DFT results

Within GW (G0W0 from PBEsol), tetragonal zirconium titanate (I-4m2) (-1.5% uniaxial strain along [001]) is found to have a calculated min. direct gap of 4.096 eV. In the lab, unstrained ZrTiO4 (alloy, Pbcn) shows a band gap of 3.65 eV (diffuse reflectance at room temperature).

tetragonal MoWO6 (P4mm) (+2.25% biaxial strain in the (001) plane, other dimensions held) was studied in HSE06@PBE, where its calculated min. direct gap equals 1.756 eV.

Within HSE06@PBE, trigonal Ge2Bi2Te5 is found to have a calculated min. direct gap of 1.024 eV.

Within HSE06@PBE, tetragonal ZnSnO2 (P4mm) (at 3 GPa) is found to have a calculated min. direct gap of 2.154 eV.

Within DFT-PBE, tetragonal calcium titanate (+0.75% uniaxial strain along [100]) is found to have a calculated min. direct gap of 2.292 eV. In the lab, unstrained CaTiO3 (orthorhombic perovskite, Pnma) shows a smallest direct gap of 3.5 eV (Gamma-Gamma, approximate).

Within HSE06@PBE, a freestanding sheet of molybdenum disulphide (+1.2% biaxial strain in its plane) is found to have a calculated min. direct gap of 2.162 eV.

Within hybrid DFT (HSE06), LiCuS2 (Pnnm) (-4.5% biaxial strain in the (010) plane) is found to have a calculated min. direct gap of 1.749 eV.

Within DFT (LDA), omeiite (OsAs2) is found to have a calculated min. direct gap of 0.912 eV.

rock-salt CaSe (Fm-3m) was studied in revPBE, where its calculated min. direct gap equals 3.075 eV. When CaSe (Fm-3m) is measured, the smallest direct gap is 4.9 eV.

NaCl-type strontium selenide (+1.2% uniaxial strain along [001]) was studied in PBE+D3(BJ), where its calculated min. direct gap equals 2.748 eV. Experiment gives unstrained SrSe (NaCl structure, Fm-3m) a smallest direct gap of 4.47 eV (2 K, at X).

Sc2O3 (R-3c) (at 15 GPa) was studied in DFT-PBE, where its calculated min. direct gap equals 4.566 eV. In experiments on Sc2O3 (cubic, Ia-3) at ambient pressure, the band gap is 6.0 eV.

WTeMo2O12 (P4) was studied in B3LYP, where its calculated min. direct gap equals 2.221 eV.

tetragonal Cs2Cu2TiSe4 (P4_2/mcm) (-3% biaxial strain in the (001) plane) was studied in hybrid DFT (HSE06), where its calculated min. direct gap equals 2.454 eV.

A freestanding sheet of SnCdO2 was studied in PBE+D3, where its calculated min. direct gap equals 2.514 eV.

Within GFN1-xTB (tight binding), trigonal Mo3SnS5Se3 (P3m1) (-3% uniaxial strain along [11-20], other dimensions held) (remark: doubtful: it relaxed to a cell whose proportions differ from the given one's by over 8%) is found to have a calculated min. direct gap of 0.541 eV.

orthorhombic WMo3Te8 (Imm2) (+2% biaxial strain in the (010) plane) was studied in r2SCAN+rVV10, where its calculated min. direct gap equals 0.905 eV.

Within hybrid DFT (HSE06), Li2CdSiTe4 (I-4) (+2.25% shear strain between [100] and [001]) is found to have a calculated min. direct gap of 2.513 eV.

monoclinic GeSi3O8 (C2) (at 8 GPa) was studied in DFT-PBEsol, where its calculated min. direct gap equals 4.737 eV.

trigonal Ga2InN3 (P-3m1) was studied in GW (G0W0 from PBEsol), where its calculated min. direct gap equals 2.082 eV.

Sn3SiO8 (R-3) (-1.5% biaxial strain in the (10-10) plane) was studied in HSE06@PBE, where its calculated min. direct gap equals 2.831 eV.

Within PBE0@PBE, monoclinic Mo4S5SeTe2 (Cm) is found to have a calculated min. direct gap of 1.911 eV.

Within LAK, a sheet of Sn3Se5S (+2% biaxial strain in its plane) is found to have a calculated min. direct gap of 1.675 eV.

ideal beta-cristobalite GeO2 (Fd-3m) was studied in GW (G0W0 from PBEsol), where its calculated min. direct gap equals 6.484 eV. In the lab, GeO2 (rutile, P42/mnm) shows a band gap of 4.68 eV (10 K, optical absorption).

LaYAl2O6 (P-3m1) was studied in HSE06@PBE, where its calculated min. direct gap equals 5.595 eV.